Calculated properties

Sn$_4$S$_2$TeSe (#6) by rVV10 -> calculated band gap E$_g$ 0.53 eV
GeSi5 (I-4m2) by LDA -> frequency of the lowest Γ-point optical mode (negative values denote imaginary frequencies) 114.1 cm^-1
elpasolite Cs$_2$KInF$_6$ (#225) by HSE06@PBE -> calculated band gap E$_g$ 7.61 eV
hexagonal Rb$_3$Sb, +2.4% (0001) biaxial strain by PBEsol -> E$_{strained}$ − E$_{unstrained}$ 4.530 meV/atom, mean biaxial stress (tension positive) 0.621 GPa
TaNb$_2$N$_3$ (#31), +0.8% (001) biaxial strain by PET-OMAD-S (machine-learned potential) -> E$_{strained}$ − E$_{unstrained}$ 2.781 meV/atom, mean biaxial stress (tension positive) 5.172 GPa
cubic SrTiO3 (Pm-3m), -3% biaxial strain in the (001) plane by rigid-ion Morse (force field) -> atomic volume 11.7 A^3/atom [lab value: unstrained SrTiO3 (Pm-3m): volume = 11.91 Å³/atom (diffraction)]
Na$_3$Ag$_2$Cl$_5$ (#12), uniaxial strain ∥ [001]: +1.5%, transverse dimensions constant by PBE -> mean distance to the closest neighbouring atom 2.827 Å, shortest Ag–neighbor distance in the first coordination shell 2.826 Å, distance from Ag to its farthest first-shell neighbor 2.830 Å
SnVS2Se2 (P-6m2) by PBE+D3(BJ) -> atomic volume 19.8 A^3/atom
ZnTe (#186) by GLLB-SC -> m$_h$* (harmonic average over directions) 0.236 m0 [lab value: ZnTe (F-43m): hole mass = 0.65 m_e (298 K)]
PbTiO2S (P4mm), at 10 GPa by PW91 -> m$_h$* (harmonic average over directions) 0.320 m0
zinc-blende SiGe (#216), +0.8% (001) biaxial strain by Tersoff (force field) -> atomic volume 21.5 A^3/atom
wurtzite GaP (#186) by PBEsol -> second-order elastic constant C$_{33}$ 189.6 GPa, second-order elastic constant C$_{44}$ 42.45 GPa